First-principles data

mixed-valence perovskite AuCsCl<sub>3</sub> by revPBE+D3(BJ) -> mean electron effective mass 0.25 electron masses
BiLiSe<sub>2</sub> in R-3m by vdW-DF-C09 -> mean electron effective mass 0.18 electron masses
GeSiC<sub>2</sub> in P-6m2, under uniaxial strain of -1% in the [1-100] direction by r2SCAN+D3(BJ) -> mean electron effective mass 0.46 electron masses
CaF2 in Fm-3m by RPBE -> mean electron effective mass 0.55 electron masses
Al<sub>2</sub>InP<sub>2</sub>As in I-4m2 by mBJ (remark: doubtful) -> mean electron effective mass 0.38 electron masses
silver iodide (AgI) in F-43m by GFN1-xTB (tight binding) -> mean electron effective mass 0.34 electron masses [observed: AgI (phase not stated): electron mass = 0.53 m_e (weighted average over directions)]
sodium indate (NaInO<sub>2</sub>) in P6<sub>3</sub>/mmc by SCAN -> mean electron effective mass 0.27 electron masses
HfGeO4 in I41md by r2SCAN -> mean electron effective mass 0.36 electron masses
rock salt lithium fluoride, +1% (111) biaxial strain by revPBE -> mean electron effective mass 0.88 electron masses
2H delafossite copper indium oxide by PBEsol -> mean electron effective mass 0.51 electron masses
magnesium orthosilicate (Mg<sub>2</sub>SiO<sub>4</sub>) in Fd-3m by PBEsol -> mean electron effective mass 0.38 electron masses
magnesium sulfide (MgS) in P6<sub>3</sub>mc by BLYP -> mean electron effective mass 0.27 electron masses
half-Heusler NiScSb by rSCAN -> mean electron effective mass 0.81 electron masses
Na2O in Fm-3m, -3% uniaxial strain along [001] by optB88-vdW -> mean electron effective mass 0.34 electron masses
HfPtSi in F-43m by LDA -> mean electron effective mass 1.07 electron masses
wurtzite ZnO in P63mc, at 2 GPa by PBE -> mean electron effective mass 0.14 electron masses [observed: ZnO (P63mc) at ambient pressure: electron mass = 0.27 m_e (mean value)]
Zn<sub>3</sub>CdO<sub>4</sub> in P-43m, using the MgZn<sub>3</sub>O<sub>4</sub> cell parameters by PBE+D3(BJ) -> mean electron effective mass 0.11 electron masses
zinc blende aluminum phosphide in F-43m by PBE+D3 -> mean electron effective mass 0.33 electron masses
GaBP<sub>2</sub> in R3m by PBEsol -> mean electron effective mass 0.31 electron masses
cubic gallium phosphide, +2.4% (001) biaxial strain by SCAN -> mean electron effective mass 0.31 electron masses [observed: GaP (F-43m): electron mass = 0.25 m_e (n-type, cyclotron mass, B along [100], pulsed-field cyclotron resonance)]
Zn<sub>2</sub>HgS<sub>3</sub> in P3m1 by PBEsol -> mean electron effective mass 0.10 electron masses
MgZnSe2 in P3m1, +2% biaxial strain in the (0001) plane by LDA -> mean electron effective mass 0.11 electron masses
CuAu-ordered GaInP<sub>2</sub>, +1% (001) biaxial strain by LDA -> mean electron effective mass 0.08 electron masses [observed: GaInP2 (alloy, F-43m): electron mass = 0.092 m_e (film, optically detected cyclotron resonance)]
HgMgSeTe in R3m by PBEsol (remark: doubtful: the gap is so narrow that the bands may be inverted) -> mean electron effective mass 0.04 electron masses
rock-salt LiCl in Fm-3m, +3.6% biaxial strain in the (001) plane, other dimensions held by r2SCAN -> mean electron effective mass 0.46 electron masses
rock salt calcium selenide, -2% (001) biaxial strain by PBEsol (remark: doubtful) -> mean electron effective mass 0.36 electron masses
AlInN<sub>2</sub> in R-3m by LDA -> mean electron effective mass 0.33 electron masses
antiperovskite Ca<sub>3</sub>NSb, under uniaxial strain of +1.6% in the [001] direction by TASK -> mean electron effective mass 0.27 electron masses
w-BN in P63mc by PBE -> mean electron effective mass 0.42 electron masses
zinc blende boron phosphide in F-43m, P = 6 GPa by GLLB-SC -> mean electron effective mass 0.31 electron masses [observed: BP (zincblende, F-43m) at ambient pressure: electron mass = 0.67 m_e (300 K)]
BAlP2 in P-4m2 by r2SCAN -> mean electron effective mass 0.46 electron masses
GaSrGeH in P3m1 by PW91 -> mean electron effective mass 0.03 electron masses